DFT results

r2SCAN+rVV10 predicts that the (110) surface of alpha-ZnP2O6 in C2/c has an E$_{vac}$ − E$_{CBM}$ (semilocal DFT) of 2.47 eV and a semilocal IP of 8.18 eV. DFT (r2SCAN) predicts that BaCu$_{4}$P$_{2}$ in R$\bar{3}$m, #166 has a modulus of rigidity of 26 GPa and a Young's modulus E of 73 GPa. r2SCAN+rVV10 predicts that the (311) face of InSb-I has a γ$_{surf}$ of 0.64 J/m². DFT (r2SCAN) gives an isolated Mo solute atom in Fe$_{3}$Co in P4/mmm, #123 a solution energy of Mo of 0.93 eV, a solution energy of Mo referenced to its chemical potential at saturation of 0.93 eV and a ΔV$_{rel}$(Mo) of 5.1 Å^3. DFT (r2SCAN) gives ZnIn$_{2}$SiN$_{4}$ in I$\bar{4}$2m, #121 an incompressibility of 169 GPa. hybrid DFT (HSE06) predicts that Sc6MoO12 in R-3 has a theoretical minimum direct band gap of 3.93 eV. r2SCAN+rVV10 gives imiterite Ag$_{2}$HgS$_{2}$ a volume per atom of 20.2 Å³/atom. As measured, it has a volume of 20.34 Å³/atom (diffraction). DFT (r2SCAN) gives the (10$\bar{1}$2) face of Na$_{2}$O$_{2}$ in P$\bar{6}$2m, #189 (remark: may be polar) a γ$_{surf}$ of 0.80 J/m². DFT (r2SCAN) gives the (100) face of Hf$_{4}$ZrNbSi$_{4}$ in P4/m, #83 a WF of 3.65 eV. DFT (r2SCAN) predicts that Sb$_{7}$O$_{6}$F$_{9}$ in Aem2, #39 has a theoretical band gap of 3.38 eV. hybrid DFT (HSE06) predicts that Sr4Al6O12Se in I-43m (remark: without LO-TO splitting) has a highest Γ-point phonon frequency of 935 cm^-1. r2SCAN+rVV10 gives SrIr4Bi12 in Im-3 a volume per atom of 27.5 Å³/atom. DFT (r2SCAN) gives the (10$\bar{1}$2) face of TiMn$_{2}$ Laves phase a γ$_{surf}$ of 2.31 J/m². DFT (r2SCAN) predicts that the (001) face of Ca$_{2}$ScPt$_{7}$As$_{3}$ in I$\bar{4}$m2, #119 has a γ$_{surf}$ of 1.07 J/m². DFT (r2SCAN) gives Ni5Ir4 in I4/mmm a calculated density of 15.89 g/cm³, a formation energy ΔE$_{cp}$ relative to the most competing phases of 34 meV/atom, a cohesive energy of the solid of 5.74 eV/atom and a D(E$_{F}$) of 1.08 per eV per atom. r2SCAN+U gives Co$_{10}$SnGe$_{2}$O$_{16}$ in R$\bar{3}$m, #166 a ΔH$_{f}$ of -1.46 eV/atom.